Computed values

* Li2Al2SiGe3O12 [P1], +1.6% uniaxial strain along [100], other dimensions held: HSE06@PBE computed smallest direct gap 5.463 eV
* 1T-tin disulfide, -3.6% uniaxial strain along [1-100]: HSE06@PBE computed smallest direct gap 2.664 eV [observed: unstrained SnS2 (P-3m1): smallest direct gap 2.88 eV (optical measurement)]
* In2GaAlP4 [I-4], +2% biaxial strain in the (100) plane: PBE0@PBE computed smallest direct gap 2.682 eV
* AlInSb2 [P3m1], +0.75% uniaxial strain along [11-20]: LDA (VWN) (remark: doubtful: the gap is so narrow that the bands may be crossed or inverted) computed smallest direct gap 0.128 eV
* Ge5STe4 [I4/mmm]: hybrid DFT (HSE06) computed smallest direct gap 0.286 eV
* MoO6W [Pc]: HSE06@PBE computed smallest direct gap 3.492 eV
* Ba3O9SnTi2 [P4/mmm], +0.5% biaxial strain in the (100) plane: r2SCAN+D3(BJ)-ATM computed smallest direct gap 2.368 eV
* CuAlBr4 (copper(I) tetrabromoaluminate) [Cmmm]: PBE+D3(BJ) computed smallest direct gap 0.546 eV [observed: CuAlBr4 (P-42c): optical gap 4.39 eV (powder, diffuse reflectance onset)]